Ti3CoZn [P21/m] was studied in r2SCAN, where its ΔH<sub>f</sub> equals -0.14 eV/atom.
Within HSE06, Ca3 O1 Si1 [#221] is found to have a calculated smallest direct band-gap energy E<sub>g</sub>,dir of 0.46 eV, a calculated E<sub>g</sub>^SOC of 0.44 eV and a calculated lowest direct energy gap with spin–orbit effects of 0.44 eV. In the lab, Ca3 O1 Si1 (Pnma) shows a band gap of 0.87 eV (powder, diffuse reflectance).
C<sub>10</sub>H<sub>10</sub>F<sub>2</sub>N<sub>2</sub>O<sub>4</sub> [#4] was studied in HSE06, where its calculated bandgap energy equals 4.91 eV.
Within r2SCAN, In2 Sc1 Zr1 [#47] is found to have a net magnetic moment μ of 0.00 μB/atom.